Simulation summary

Formula  Symmetry  System  experiment  Method  Remark  Result
Pd3Cu7  C2/m  +2.4% uniaxial strain along [001]  -  DFT (r2SCAN)  -  distance from Cu to its farthest first-shell neighbor 2.723 Å; strain averaged over the two transverse directions -0.803 %
C6H6I2N2O  P-1, No. 2  -  volume 13.46 Å³/atom (293 K, diffraction)  r2SCAN+D3(BJ)  -  volume 13.2 Å³/atom
tungsten tetrachloride oxide  I4, No. 79  -  volume 23.94 Å³/atom (diffraction)  vdW-DF3-opt1  -  volume 22.5 Å³/atom
intermetallic CoPd5  R32, No. 155  at a pressure of 12 GPa  -  BLYP  -  magnetic moment 0.61 μ_B/atom
Hg6Se5Te  P-3m1  -  -  DFT (r2SCAN)  -  volume 24.5 Å³/atom
cesium iridium sulfide (Cs4IrS4)  C2/m, No. 12  [100] axis strained uniaxially by +3%  -  PET-OMat-S+D3(BJ) (machine-learned potential)  not the ground state  strain energy per atom 1.871 meV atom⁻¹; uniaxial normal stress (compression negative) 0.520 GPa
intermetallic WCo6  I4/mmm, No. 139  -  -  DFT-PBEsol  -  enthalpy of formation 0.08 eV atom⁻¹
iron silver germanide (Fe2Ag3Ge)  P63/mmc, No. 194  -  -  rev-vdW-DF2  doubtful: it includes the strain energy of another functional's geometry  enthalpy of formation 0.57 eV atom⁻¹
In3AlP3As  P3m1, No. 156  (0001)-plane biaxial strain: -2.25%, cell clamped out of plane  -  hybrid DFT (HSE06)  -  calculated Eg^dir 1.508 eV; hole effective mass mh* harmonically averaged over directions 0.244 m₀; strain energy per atom 14.20 meV atom⁻¹; mean in-plane normal stress in the tension-positive convention -4.212 GPa
RbAsCl4  C2, No. 5  -  -  DFT-PBEsol  -  wavenumber of the lowest-lying optical phonon at the Brillouin zone centre (negative if imaginary) 43.46 cm^-1
scandium aluminum chloride (ScAlCl6)  -  2D form, in-plane strain: +3%, biaxial  -  DFT-PBEsol  -  E_vac − E_CBM 4.37 eV
K2FeSe2  Ibam  -  -  DFT (r2SCAN)  -  volume 29.0 Å³/atom
strontium zirconium lead oxide (Sr2ZrPbO6)  C2/m, No. 12  -  -  DFT-PBEsol  -  enthalpy of formation -2.58 eV atom⁻¹
zinc molybdenum oxide  I41/a, No. 88  -  ZnMoO4 (P2/c): highest zone-centre phonon 878 cm⁻¹ (powder, FT-Raman)  PET-MAD-S 1.6 (machine-learned potential)  without LO-TO splitting  top zone-centre optical mode 863 cm^-1
calcium astatide  P-3m1, No. 164  -  -  rev-vdW-DF2  -  G_Hill 7.34 GPa; VRH Young's modulus 18.55 GPa; elastic stiffness constant C11 28.65 GPa; elastic stiffness constant C12 7.91 GPa; elastic stiffness constant C13 7.07 GPa
cadmium indium tantalum oxide (Cd2InTaO6)  R3, No. 146  -  -  DFT (LDA)  -  hole effective mass mh* harmonically averaged over directions 3.075 m₀
intermetallic ScCo5  P6/mmm, No. 191  same cell size and shape as YCo5  -  DFT-PBEsol  -  ⟨dNN⟩ 2.460 Å; Sc-site bond length averaged over the 18 nearest neighbours 2.997 Å
chalcopyrite copper indium ditelluride  -  -  a = 6.179, c = 12.36 Å (tetragonal), density 6.1 g/cm³ (chalcopyrite)  hybrid DFT (HSE06)  -  lattice parameter along the a axis 6.245 Å; cell length c 12.53 Å; ρ 5.892 g cm⁻³; ⟨dNN⟩ 2.661 Å; shortest Cu–neighbor distance in the first coordination shell 2.610 Å; distance from Cu to its farthest first-shell neighbor 2.610 Å
zinc rhodium cobalt carbide (ZnRhCo2C)  P4/mmm, No. 123  -  -  mBEEF  doubtful: it includes the strain energy of another functional's geometry  enthalpy of formation 0.01 eV atom⁻¹
lithium aluminium oxide  P63/mmc, No. 194  -  -  DFT-PBEsol  -  hole effective mass mh* harmonically averaged over directions 1.147 m₀
silver bismuth diselenide  R3m, No. 160  -  AgBiSe2 (R-3m): volume 24.77 Å³/atom (diffraction)  optPBE-vdW  -  volume 32.2 Å³/atom
LaSnO2Br  I4mm, No. 107  -  -  revTPSS  -  enthalpy of formation -2.35 eV atom⁻¹
Cu2ZnGa2S5  Cm  +2.4% biaxial strain in the (010) plane  -  DFT (r2SCAN)  doubtful  strain energy per atom 10.22 meV atom⁻¹
intermetallic FeZn5Cd  Ama2, No. 40  -  -  DFT (r2SCAN)  -  magnetic moment 0.27 μ_B/atom